DFT-HSE06 run on ReCl₃ in R3̄m, no. 166 (remark: it relaxed far from the starting structure) finished: theoretical energy band gap = 1.79 eV
HSE06+D3 run on B1 LaS finished: lattice parameter a = 5.771 Å [measured: a = 5.855 Å]
BLYP run on half-Heusler MnNiSb in F-43m finished: theoretical energy band gap = 0.00 eV [measured: band gap = 0 eV (C1_b half-Heusler, metallic, no gap)]
RPBE run on Li₂In₂SiSe₆ in Cc, no. 9 finished: mean atomic volume = 28.2 Å³/atom [measured: volume = 25.07 Å³/atom (296 K, diffraction)]
DFT-PBE run on CrB-type HfPt finished: heat of formation = -1.13 eV atom⁻¹ [measured: formation enthalpy = -226 kJ/mol (experimental value quoted from Gachon et al.)]
vdW-DF3-opt2 run on perovskite YTiO3 in Pnma (remark: the same as without the splitting, since it is a metal in vdW-DF3-opt2) finished: highest zone-centre mode frequency (LO/TO splitting included) = 536 cm⁻¹
AM05 run on Lu5Si3 in P63/mcm finished: heat of formation = -0.74 eV atom⁻¹
rVV10 run on monoclinic Ga₂O₃ finished: orientation-averaged shear modulus G = 67.3 GPa, tensile modulus (isotropic) = 176 GPa, ν_iso = 0.310, elastic tensor component C11 = 209 GPa, elastic tensor component C12 = 109 GPa, elastic tensor component C13 = 115 GPa [measured: shear modulus = 88 GPa (β, single crystal), Young's modulus = 261 GPa (β, single crystal, nanomechanical resonators), Poisson's ratio = 0.31 (single crystal, resonant ultrasound spectroscopy)]
B3LYP run on KEuPSe₄ in P2₁/m, no. 11, structure relaxed with r2SCAN+rVV10 finished: theoretical energy band gap = 1.74 eV [measured: band gap = 1.88 eV]
r2SCAN+D3 run on B1 LiF (remark: without LO-TO splitting) finished: highest Γ-point phonon frequency = 339 cm⁻¹ [measured: highest zone-centre phonon = 305.2 cm⁻¹]
PET-OMat (a learned potential that was trained on PBE), at its own relaxed structure and not DFT's run on ScCu₂ in I4/mmm, no. 139 finished: heat of formation = -0.26 eV atom⁻¹
LAK run on IrGe in Pnma, no. 62 finished: mean atomic volume = 16.1 Å³/atom [measured: volume = 15.37 Å³/atom (diffraction)]
MS2 run on face-centered cubic Rh finished: elastic tensor component C33 = 474 GPa, elastic tensor component C44 = 210 GPa, elastic tensor component C66 = 210 GPa [measured: C44 = 184.1 GPa (single crystal, 300 K)]
r2SCAN+U, Reuss's bound at 300 K run on TbIG (Tb₃Fe₅O₁₂) finished: bulk modulus B_0 = 161 GPa
r2SCANh run on SrGa2S4 in Fddd, on the r2SCAN structure finished: theoretical energy band gap = 3.92 eV [measured: band gap = 4.4 eV (orthorhombic)]
G0W0 from r2SCAN run on ZnTe in F4̄3m, no. 216, structure relaxed with r2SCAN+rVV10 finished: theoretical energy band gap = 2.64 eV [measured: band gap = 2.3 eV (300 K)]
DFT-HSE06 run on BaH2 in Pnma finished: theoretical energy band gap = 3.84 eV
rev-vdW-DF2 run on Eu in Im3̄m, no. 229 finished: elastic tensor component C33 = 20.5 GPa, elastic tensor component C44 = 19.4 GPa, elastic tensor component C66 = 19.4 GPa
B3LYP run on Y₅Pb₃ in P6₃/mcm, no. 193 finished: net magnetic moment μ = 0.00 μB/atom
r2SCANh run on Sr-åkermanite (Sr₂MgSi₂O₇) in P4̄2₁m, no. 113, at the r²SCAN equilibrium geometry finished: theoretical energy band gap = 6.11 eV [measured: optical gap = 7.29 eV (powder, 10 K, host exciton peak in synchrotron VUV excitation spectrum)]
revPBE+D3 run on rhombohedral BiFeO₃ in R3c, no. 161 finished: heat of formation = -1.21 eV atom⁻¹
rVV10 run on cubic VO finished: V spin moment = 1.75 Bohr magnetons
rVV10 run on spinel Yb₂CdS₄ finished: Yb spin moment = 0.52 Bohr magnetons
SCAN run on CaC₂ in I4/mmm, no. 139 finished: theoretical energy band gap = 1.63 eV